Simulation summary

wurtzite MgTe (P63mc, no. 186), -1% biaxial strain in the (11-20) plane; PBEsol; static dielectric constant κ 8; vs measured: unstrained MgTe (β, wurtzite, P63mc): static permittivity = 6.1
CoAl5 (R-3c); EAM (force field); elastic stiffness coefficient c11 83.79 GPa; elastic stiffness coefficient c12 105.3 GPa; elastic stiffness coefficient c13 55.67 GPa; elastic stiffness coefficient c33 139.0 GPa; elastic stiffness coefficient c44 -15.98 GPa
Ag4SeTe (Pc, no. 7), at 0.5 GPa; PET-OMat-S (machine-learned potential); volume per atom 22 Å³/atom
NbSe3TeW (P3m1, no. 156); vdW-DF; mean density of states in a window of roughly ±0.2 eV centred on EF 0.558 states/eV per atom
Bi2Cd2Te5 (P-3m1, no. 164), +1.5% uniaxial strain along [1-100]; rev-vdW-DF2; average lateral strain -0.518 %
Ag3In (P-3m1), -2.4% biaxial strain in the (0001) plane; r2SCAN; volume per atom 18 Å³/atom; vs measured: unstrained Ag3In (Pm-3m): volume = 17.79 Å³/atom (diffraction)
CdS4Zn3 (R3m, no. 160); PBE; calculated direct gap Eg,dir 1.460 eV; vs measured: Cd0.25Zn0.75S (alloy, P63mc): band gap = 3.2 eV (film, optical absorption)
MnP-type GePt (Pnma, no. 62), -1.2% biaxial strain in the (001) plane; PBEsol; volume per atom 16 Å³/atom; vs measured: unstrained GePt (Pnma): volume = 16.08 Å³/atom (diffraction)